Simulation summary

When CaMnFeP2 [I-4m2] is calculated with PBEsol (remark: doubtful), the largest local magnetic moment (spin contribution) is 0.347 Bohr magnetons.

We ran PBE+D3(BJ) on Sc2Te3 (scandium sesquitelluride) [R-3m] and found that its volume is 28 Å3/atom. As measured, Sc2Te3 (Fddd) has a volume of 29.41 Å³/atom (298 K, diffraction).

When Ba2FeNiO6 [P4/mmm] is calculated with PBE, the volume is 13 Å3/atom.

We ran rev-vdW-DF2 on MnAsTe3 [C2/m] (lattice fixed to that of MnPTe3) and found that its theoretical energy gap is 0.0 eV.

We ran PBE on CoAg2Cu [Ama2] (uniaxial strain ∥ [010]: -2%) and found that its density of states within about 0.2 eV of the Fermi energy is 0.721 states/eV per atom, its spin polarization near E_F is -57.63 % and its largest local magnetic moment (spin contribution) is 1.569 Bohr magnetons.

When Si2CO6 [C222] is calculated with PBE, the lowest Γ-point phonon frequency excluding acoustic modes (imaginary reported as negative) is -145.3 cm^-1.

We ran LDA on LaLiGa3 [I-4m2] (lattice fixed to that of LaCuGa3) and found that its density of states within about 0.2 eV of the Fermi energy is 0.308 states/eV per atom.

When MgBi2TiO6 [R-3] (biaxial ε_∥ = +3%, (0001) plane) is calculated with PBEsol, the volume is 13 Å3/atom.

When CsAu3Se2 [P-3m1] (lattice fixed to that of CsAu3S2) is calculated with HSE06@PBE, the theoretical energy gap is 2.0 eV.

We ran PBE+D3(BJ) on delafossite copper indium oxide [R-3m] (remark: doubtful) and found that its hole effective mass (harmonic mean over directions) is 3.413 m0.

We ran PBE on W5Ge3Si7 [Fmm2] (uniaxially strained by +2% along [100], zero transverse strain) and found that its density of states within about 0.4 eV of the Fermi energy is 0.179 states/eV per atom, its strain energy is 7.228 meV atom⁻¹ and its σ (uniaxial, tension positive) is 8.086 GPa.

We ran rev-vdW-DF2 on GeSnO2 [P4mm] and found that its theoretical direct gap E_g,dir is 1.992 eV.